First-principles data

When the (102) tetragonal Al2CTe surface (#122) is calculated with r2SCAN+rVV10, the surface energy per unit area is 1.3 J/m2.
We ran r2SCAN+rVV10 on the (114) tetragonal I5InSn2 surface (#140) and found that its surface energy per unit area is 0.2 J/m2.
When rhombohedral BiSb3Te6 (#160) is calculated with rev-vdW-DF2, the formation enthalpy is -0.1 eV atom⁻¹.
When the (010) monoclinic AsSc5Se5 surface (#12) is calculated with r2SCAN+rVV10, the surface energy per unit area is 0.6 J/m2.
When the (10-14) trigonal Li2O9Ti4 surface (#165) is calculated with DFT (r2SCAN), the surface energy per unit area is 1.0 J/m2.
When the (10-17) rhombohedral MnO6Ti2Zn surface (#146) is calculated with DFT (r2SCAN), the surface energy per unit area is 0.9 J/m2.
We ran Boltzmann equation in r2SCAN on tetragonal O4SiTi (#141) and found that its off-diagonal fraction κOD/κL at room temperature (BTE, r2SCAN) is 8.82 %, its κph anisotropy (most conductive over least conductive direction) at room temperature in r2SCAN is 1.19, its κ_lat along the lowest-conductivity axis (T = 300 K, r²SCAN) is 7.95 W/(m K), its mean fractional phonon linewidth ⟨Γ/ω⟩ at room temperature from r²SCAN is 2.0 % and its r2SCAN BTE lattice thermal conductivity at room temperature, averaged over x, y and z is 8.94 W/(m K).
We ran hybrid DFT (HSE06) on cubic Dy2O7V2 (#227) and found that its volume is 11 A^3/atom.
When tetragonal BaGe3Pt (#107) is calculated with linear response in r2SCAN, the electron-phonon coupling strength is 0.40.
When tetragonal Ag4O3 (#141) is calculated with hybrid DFT (HSE06), the volume is 16 A^3/atom.
When BaMn(AsO4)2 (C2/m) is calculated with r2SCAN+U, the formation enthalpy is -2.0 eV atom⁻¹.
When tetragonal Al2Ca3O12SiSn2 (#142) is calculated with hybrid DFT (HSE06), the volume is 12 A^3/atom.
When the (21-31) surface of Y2Ni3Ir (R-3m) (no spin) is calculated with DFT-PBEsol, the electron work function is 3.5 eV.
We ran r2SCAN, from the Fermi surface on hexagonal As7Ca2Ni12 (#174) and found that its average plasma frequency ωp is 2.54 eV.
When the (210) inverse Heusler AlCoFe2 surface is calculated with DFT (r2SCAN), the electron work function is 4.3 eV.
We ran DFT (r2SCAN) on stannite CuInSe4Zn2 and found that its highest principal lattice thermal conductivity (LTC) at room temperature from an r2SCAN phonon BTE calculation is 8.28 W/(m K) and its r2SCAN isotope effect P = (κ_pure − κ_nat)/κ_nat on the lattice thermal conductivity at room temperature is 1.34 %.
When rhombohedral Ga2N2Sr (#166) is calculated with derived from AMSET without the carriers' screening of phonons (r2SCAN's bands fitted to HSE06's, with spin-orbit coupling), and from the phonons' Boltzmann equation (r2SCAN), the dimensionless figure of merit at room temperature, optimised over hole concentration, using the computed phonon thermal conductivity is 0.0119.
When cubic Ge6Rh7Zr4 (#229) is calculated with DFT (r2SCAN), the magnetic moment per atom is 0.0 μB/atom.
When tau-boride Al2B6Co21 is calculated with DFT (r2SCAN), the density ρ is 8.04 g/cc, the energy relative to competing phases is 32 meV/atom, the cohesive energy (E_coh) is 5.11 eV atom⁻¹ and the DOS(EF) is 0.84 per eV per atom.
When orthorhombic Cl2NaO4Sb3 (#38) is calculated with r2SCAN+rVV10, the formation enthalpy is -1.6 eV atom⁻¹.
When monoclinic AlNSc2 (#15) is calculated with DFT (r2SCAN), the density ρ is 3.37 g/cc, the energy relative to competing phases is 116 meV/atom, the cohesive energy (E_coh) is 5.35 eV atom⁻¹ and the DOS(EF) is 0.33 per eV per atom.
When tetragonal BeCdTe2 (#115) is calculated with r2SCAN+rVV10, the magnetic moment per atom is 0.0 μB/atom.
When monoclinic Cu2GeMgSTe3 (#8) is calculated with r2SCAN with independent particles and HSE06's gap, where absorption reaches 1 per μm (remark: by direct transitions alone, 0.18 eV above the indirect gap), the optical absorption edge taken at α = 1 μm⁻¹ is 1.22 eV.
We ran r2SCAN+DMFT at 600 K with no U on the anions on monoclinic MgN5Ti4 (#12) (double counting: following, bands: r2scan, kelvin: 600, wavelength: 5000) and found that its energy gap of the paramagnetic phase in the DMFT optical-response calculation is 0.0 eV, its DMFT reflectance at 5000 nm is 94 %, its DMFT-calculated linear absorption coefficient for 5000 nm light is 44.3 per μm, its DMFT optical spectral weight below 0.5 eV relative to band theory is 92 %, its α_sol (flat surface, DMFT) is 44.8 % and its DMFT luminous transmittance of a 10 nm thick metallic film is 75 %.
Experiment gives S2W (P63/mmc) a highest zone-centre phonon of 438.3 cm⁻¹ (powder, 300 K, infrared reflectance). When rhombohedral S2W (#160) is calculated with HSE06+D3, the maximum phonon frequency ω_max at Γ (HSE06, no NAC) is 463 1/cm, the absolute Raman efficiency of the dominant line above 50 cm⁻¹ at the HSE06 level is 2587.7 10⁻⁹ per cm and steradian, the fraction of the total integrated Raman intensity in the strongest peak (HSE06) is 56 % and the HSE06-calculated total Raman efficiency S_tot for shifts above 50 cm⁻¹ without LO lines is 4581.7 10⁻⁹ per cm and steradian.
When orthorhombic AsK2Pt (#63) is calculated with DFT (r2SCAN), the bulk modulus is 30 GPa.
Experimentally, AlN (P63mc) has a band gap of 6.0 eV (hexagonal). When AlN is calculated with r2SCANh, the calculated Eg is 5.7 eV.
We ran Meep, on r2SCAN with the gap of HSE06 on orthorhombic GeO8Ti3 (#21) and found that its extinction ratio of the wire-grid polariser at a wavelength of 193 nm is 38.4 dB and its pass-axis transmittance of the wire grid at 193 nm is 29 %.
We ran DFT (r2SCAN) on tetragonal AgPd5Te (#123) and found that its volume is 17 A^3/atom.
We ran linear response in r2SCAN on rhombohedral C2NbTi (#166) and found that its electron-phonon coupling strength is 0.575.
When monoclinic FeNiS4 (#14) is calculated with DFT (r2SCAN), the TDDFT absorption depth at 30.4 nm is 50.1 nm, the TDDFT absorption depth at 58.4 nm is 7.8 nm, the TDDFT reflectance at 30.4 nm is 0.54 % and the TDDFT reflectance at 58.4 nm is 32.0 %.
When monoclinic Mg6S5Se (#12) is calculated with DFT (r2SCAN), the magnetic moment per atom is 0.0 μB/atom.